First-principles data

| compound | space group | case | theory | remark | result | measured |
|---|---|---|---|---|---|---|
| CsBa$_{2}$PCl$_{2}$ | No. 187 | - | PBE0 | - | calculated direct gap E$_{g}$,dir 2.586 eV | - |
| TaNbSe$_{5}$ (tantalum niobium selenide) | No. 8 | - | MACE-MPA-0 (machine-learned potential) | doubtful: it relaxed to a cell whose proportions differ from the given one's by over 8%; without LO-TO splitting | highest phonon wavenumber at q = 0 (without LO–TO splitting) 324 cm⁻¹ | - |
| Nd$_{2}$MnO$_{4}$ (neodymium manganese oxide) | No. 139 | - | SevenNet-0 (machine-learned potential) | doubtful: it relaxed to a cell whose proportions differ from the given one's by over 8% | Hill shear modulus 47.85 GPa; polycrystalline Young's modulus (Hill) 126.9 GPa; elastic modulus C$_{11}$ 223.4 GPa; elastic modulus C$_{12}$ 139.8 GPa; elastic modulus C$_{13}$ 54.66 GPa; elastic modulus C$_{33}$ 182.3 GPa | - |
| β-Li$_{3}$PO$_{4}$ | No. 31 | - | PBE | - | volume 10 Å^3/atom | volume 9.72 Å³/atom (diffraction) |
| NbCu intermetallic | No. 187 | - | LDA (VWN) | - | average DOS within approximately ±0.2 eV of the Fermi level 0.788 states/eV per atom; mean magnitude of the group velocity on the Fermi surface 5.115 10⁵ m/s | - |
| In3GaAl2N6 | Cm | -1.2% biaxial strain in the (001) plane | HSE06@PBE | - | calculated E$_{g}$ 2.0 eV | - |
| TiMoN2 | P63/mmc | at 4 GPa | revPBE+SOC | - | volume 10 Å^3/atom | - |
| Zr3V2N5 | Immm | - | r2SCAN | - | volume 11 Å^3/atom | - |